Calculated properties

BaAl<sub>2</sub>TiO<sub>6</sub> in R32, #155 was studied in PBEsol, where its m<sub>h</sub>* (harmonic average over directions) equals 0.963 m_0.
Within r2SCAN, NaTl-type LiGa is found to have a lowest ω<sub>opt</sub>(Γ) (< 0 if imaginary) of 179.1 cm-1.
TaWGeSi<sub>3</sub> in Amm2, #38 was studied in PET-OMAD-S (machine-learned potential), where its atomic volume equals 14.2 Å3/atom.
Zr<sub>5</sub>Te<sub>2</sub>Se<sub>2</sub> in C2/m, #12 (biaxially strained by -1% in the (100) plane) was studied in LDA, where its maximum first-shell bond length around selenium equals 2.839 angstrom and its (100) out-of-plane strain equals 0.905 %.
Within r2SCAN+rVV10, MnFe2Ni3 in P4/mmm is found to have a density of electronic states g(E) within roughly 0.2 eV on either side of the Fermi level of 0.561 states/eV per atom, a spin polarization near the Fermi level of -34.27 % and a maximum atom-resolved spin moment of 3.227 Bohr magnetons.
Within PET-OMat-S (machine-learned potential), Hf<sub>2</sub>Ti<sub>5</sub>N<sub>7</sub> in C2/m, #12 (ordered, space group C2/m, 52% unlike pairs) is found to have an atomic volume of 10.3 Å3/atom.
Within r2SCAN, Eu<sub>2</sub>STe in P4/mmm, #123 is found to have an average electron speed at the Fermi level of 1.385 10⁵ m/s and a maximum atom-resolved spin moment of 6.864 Bohr magnetons.
TaNb<sub>3</sub>V<sub>2</sub>N<sub>6</sub> in P3m1, #156 (biaxially strained by +0.75% in the (0001) plane) was studied in PBEsol, where its density of electronic states g(E) within roughly 0.4 eV on either side of the Fermi level equals 0.183 states/eV per atom.
Within rev-vdW-DF2, TiReS<sub>4</sub> in P-6m2, #187 (at 2 GPa) is found to have an a-axis lattice constant of 3.268 angstrom, a unit-cell parameter c of 11.04 angstrom, a ρ<sub>calc</sub> of 5.891 g/cm^3, a mean nearest-neighbor separation of 2.407 angstrom, a minimum distance from Ti to its nearest neighbors of 2.415 angstrom and a maximum first-shell bond length around titanium of 2.415 angstrom.
Within HSEsol, HfZrTi<sub>2</sub>O<sub>8</sub> in Pm, #6 (biaxially strained by +1.6% in the (001) plane) is found to have a computed E<sub>g</sub> of 4.72 eV.
R8 silicon was studied in PET-MAD-S 1.6 (machine-learned potential) (remark: without LO-TO splitting), where its highest optical phonon frequency at Γ equals 478 cm-1. As measured, Si (Fd-3m) has a highest zone-centre phonon of 520 cm⁻¹ (Raman scattering).
Within r2SCAN, Hf<sub>3</sub>TaSi<sub>8</sub> in C222, #21 is found to have an a-axis lattice constant of 8.510 angstrom, a lattice parameter b of 8.788 angstrom, a unit-cell parameter c of 4.983 angstrom, a ρ<sub>calc</sub> of 8.387 g/cm^3 and a mean nearest-neighbor separation of 2.591 angstrom.
MnCo<sub>3</sub> in Pm-3m, #221 (constrained to the TiCo<sub>3</sub> lattice) was studied in PBE, where its net magnetization equals 1.73 μB per atom. Experimentally, unstrained Co0.75Mn0.25 (alloy, Fm-3m) has a saturation moment per atom of 0.5 μB (magnetisation).
Within GW (G0W0@PBE), CsPbBr2I in P4/mmm is found to have a computed E<sub>g</sub> of 2.06 eV.
Within LDA, NbMo<sub>3</sub>S<sub>8</sub> in Pmm2, #25 (uniaxial [001] strain of +4.5%, laterally clamped) is found to have a density of electronic states g(E) within roughly 0.4 eV on either side of the Fermi level of 0.231 states/eV per atom.
PbHfO2S in P4/mmm was studied in WC, where its computed direct gap E<sub>g</sub>,dir equals 1.407 eV.
Na3VO4 in I-42m was studied in PBEsol, where its atomic volume equals 14.7 Å3/atom.
Within PBE, CaY in Pm-3m, #221 is found to have an atomic volume of 35.7 Å3/atom.
hafnium silicate in F-43m, #216 (biaxially strained by +2% in the (111) plane) was studied in PBE (remark: doubtful), where its m<sub>h</sub>* (harmonic average over directions) equals 1.957 m_0.
An ultrathin sheet of BiSbTe<sub>3</sub> (biaxially strained in plane by +2.4%) was studied in PBEsol, where its E<sub>strain</sub> equals 8.066 meV atom⁻¹ and its average in-plane stress (tensile positive) equals 1.621 N/m.
PtPd2NiGe4 in Pm (-1.5% biaxial strain in the (001) plane) was studied in PBE, where its a-axis lattice constant equals 5.633 angstrom, its lattice parameter b equals 3.579 angstrom, its unit-cell parameter c equals 6.276 angstrom, its ρ<sub>calc</sub> equals 9.936 g/cm^3, its mean nearest-neighbor separation equals 2.464 angstrom and its minimum distance from Ni to its nearest neighbors equals 2.436 angstrom.
ScNbSn<sub>4</sub> in F222, #22 (biaxially strained by +2% in the (010) plane) was studied in PBEsol, where its a-axis lattice constant equals 5.645 angstrom, its lattice parameter b equals 9.340 angstrom, its unit-cell parameter c equals 9.967 angstrom, its ρ<sub>calc</sub> equals 7.745 g/cm^3, its mean nearest-neighbor separation equals 2.958 angstrom and its minimum distance from Sc to its nearest neighbors equals 2.954 angstrom.
MoSiC<sub>2</sub> in P6<sub>3</sub>mc, #186 was studied in LDA, where its computed E<sub>g</sub> equals 0.00 eV.
Within PBE, B3 aluminum arsenide is found to have an atomic volume of 23.6 Å3/atom. Experiment gives it a volume of 22.67 Å³/atom (diffraction).
HfSi in Cmmm was studied in PBEsol, where its ρ<sub>calc</sub> equals 10.13 g/cm^3, its mean nearest-neighbor separation equals 2.720 angstrom, its a-axis lattice constant equals 3.868 angstrom, its lattice parameter b equals 4.580 angstrom, its unit-cell parameter c equals 3.824 angstrom and its mean Hf-site bond distance (CN = 12) equals 2.900 angstrom. Experiment gives HfSi (FeB type, Pnma) a density of 10.27 g/cm³.
Within PBEsol, In<sub>4</sub>N<sub>3</sub>Cl<sub>3</sub> in Cm, #8 (biaxially strained by -1% in the (001) plane) is found to have an E<sub>strain</sub> of 1.107 meV atom⁻¹ and an avg. in-plane stress (+ = tension) of -0.794 GPa.
Within PET-OMAD-S (machine-learned potential), CdZnS<sub>2</sub> in P3m1, #156 is found to have a G<sub>Hill</sub> of 22.96 GPa, an aggregate Young's modulus Y (VRH) of 61.72 GPa, an elastic modulus C<sub>11</sub> of 93.84 GPa, an elastic modulus C<sub>12</sub> of 50.88 GPa, an elastic modulus C<sub>13</sub> of 46.12 GPa and an elastic modulus C<sub>33</sub> of 124.3 GPa.
B2 GaNi in Pm-3m, #221 was studied in PBE, where its atomic volume equals 12.4 Å3/atom. Measurements on it find a volume of 12.02 Å³/atom (diffraction).
Within PBE, CsRbSc<sub>2</sub>Se<sub>4</sub> in C2/m, #12 (uniaxial [001] strain of -1.5%) is found to have a maximum first-shell bond length around selenium of 2.780 angstrom and an average lateral strain of 0.371 %.
Within PBEsol, RuTiS<sub>4</sub> in Cmmm, #65 (at 10 GPa) is found to have a maximum first-shell bond length around ruthenium of 2.281 angstrom and a volume change of -6.976 %.
SiGe in P63mc was studied in PBE0, where its computed E<sub>g</sub> equals 1.67 eV. When Si0.5Ge0.5 (alloy, amorphous) is measured, the optical gap is 1.43 eV (film, hydrogenated a-Si,Ge:H, about 50 at.% Ge, magnetron sputtered, Tauc plot).
TiNbSiGe in Pmm2, #25 (biaxially strained by +2% in the (001) plane) was studied in r2SCAN, where its atomic volume equals 16.2 Å3/atom.